DFT results

## Ir₃Ge [I4/mcm]
r2SCAN meta-GGA results
E_f: -0.09 eV/atom

## CaLuZn4 [F-43m]
AM05 results
remark: doubtful: it includes the strain energy of another functional's geometry
E_f: -0.30 eV/atom

## Cu2InGaSe3S [P1]
rSCAN results
remark: doubtful: it includes the strain energy of another functional's geometry
E_f: -0.59 eV/atom

## OsHBr6 [C2/m], at 2 GPa
HSE06+D3(BJ) results
largest single-site spin moment (m_max): 1.934 μB

## MgSc₂Ag [Fm3̄m]
PET-OMat-S (machine-learned potential) results
volume: 21.5 Å³ per atom

## Au4Li [I4/mmm]
PET-OMat-S (machine-learned potential) results
volume: 16.9 Å³ per atom

## SrZnGa₄ [P6/mmm]
PET-OMAD-S (machine-learned potential) results
remark: without LO-TO splitting
highest optical phonon frequency at Γ: 176 cm-1

## InGa3AlP5 [Imm2]
PET-OMat-S (machine-learned potential) results
bulk modulus K: 73 GPa

## AuAgAl₂ [P4/mmm]
EAM (force field) results
remark: without LO-TO splitting
highest optical phonon frequency at Γ: 254 cm-1

## Sc2InAlN4 [Cmmm]
r2SCAN meta-GGA results
volume: 11.0 Å³ per atom

## InAl4P3As2 [Imm2], -1.2% biaxial strain in the (001) plane
SevenNet-l3i5 (machine-learned potential) results
volume: 22.7 Å³ per atom

## PbGeSi₆ [Cm]
r2SCAN+SOC results
volume: 22.4 Å³ per atom

## FeC2N2S2 [C2/m]
HISS results
remark: not the ground state
largest single-site spin moment (m_max): 3.494 μB
measured: ordered moment = 4.95 μB (for Fe, 10 K, neutron powder diffraction)

## PtPd₂Si₂ [P4/mbm]
HSE06 hybrid DFT results
remark: doubtful: it includes the strain energy of another functional's geometry
E_f: -0.68 eV/atom

## In2GaAlAs4 [P-4m2]
DFT (PBEsol) results
volume: 25.4 Å³ per atom

## Ga₂SSe₂ [Cc]
PET-OMAD-S+D3(BJ) (machine-learned potential) results
volume: 22.3 Å³ per atom

## SnPtS₄ [P3m1], SL with (m, n) = (2, 2)
rev-vdW-DF2 results
volume: 21.0 Å³ per atom

## chalcopyrite-type CuPN₂, (110) biaxial strain, ε = -1.6%
r2SCAN meta-GGA results
relative change in the (110) interplanar spacing: 1.343 %

## BaSrSeSO₈ [P3m1]
DFT (PBEsol) results
volume: 17.6 Å³ per atom

## TiRuCu [I4mm]
optB88-vdW results
average DOS within approximately ±0.2 eV of the Fermi level: 0.927 states/eV per atom
average electron speed at the Fermi level: 2.363 10⁵ m/s

## ScAuAg [I4mm], +1% uniaxial strain along [110]
r2SCAN meta-GGA results
remark: without LO-TO splitting
highest optical phonon frequency at Γ: 218 cm-1

## Ru₅Ni [P6̄m2], P = 5 GPa
r2SCAN+rVV10 results
volume: 12.8 Å³ per atom

## Mg₂SiO₄ [P3̄m1], (0001) biaxial strain, ε = +3%
DFT (PBEsol) results
theoretical minimum direct band gap: 4.399 eV
measured: unstrained Mg2SiO4 (forsterite, Pnma): optical gap = 7.5 eV (single crystal, onset of absorption, possibly excitonic, band gap may be higher, optical transmission)

## ZrTi3 [Cmcm]
PET-OMat-S (machine-learned potential) results
volume: 18.9 Å³ per atom

## K₂HgTe₂ [I4/mmm]
DFT (PBEsol) results
low-frequency dielectric constant: 6.8

## LuBiO₂S [P3m1]
DFT (PBEsol) results
D_calc: 8.952 g cm⁻³
average nearest-neighbor distance: 2.363 angstrom
a-axis length: 3.794 angstrom
c-axis length: 6.667 angstrom
average nearest-neighbor distance at the 4-coordinate Lu site: 2.248 angstrom

## Ba₃NP [P6₃/mmc]
PET-OMAD-S+D3(BJ) (machine-learned potential) results
remark: doubtful: the cell is unstable against strain in DFT
C11: 86.84 GPa
C12: 21.94 GPa
C13: 14.80 GPa
C33: 96.19 GPa
C44: -29.08 GPa

## KHIBr [P63mc]
HSE06+BSE results
exciton binding energy (lowest direct state): 1.331 eV
E_opt (first bright exciton): 4.071 eV
BSE refractive index at 589 nm: 1.896

## Pt₂CuAl [Pmmm]
AM05 results
average DOS within approximately ±0.2 eV of the Fermi level: 0.239 states/eV per atom
average electron speed at the Fermi level: 8.435 10⁵ m/s

## Cu2ZnGeSeSTe2 [Cm], on the lattice of Cu2ZnSiSeSTe2
MACE-MPA-0 (machine-learned potential) results
lowest zone-centre optic mode frequency (negative when imaginary): 53.56 cm-1

## PtSi₄C₄Sn [P3m1], (112̄0) biaxial strain, ε = +0.5%
PET-OMat-S (machine-learned potential) results
lowest zone-centre optic mode frequency (negative when imaginary): 51.53 cm-1

## In6NP4As [R3], +1% biaxial strain in the (0001) plane
r2SCAN+rVV10 results
remark: doubtful: the gap is so narrow that the bands may be crossed or inverted
theoretical VBM–CBM gap: 0.06 eV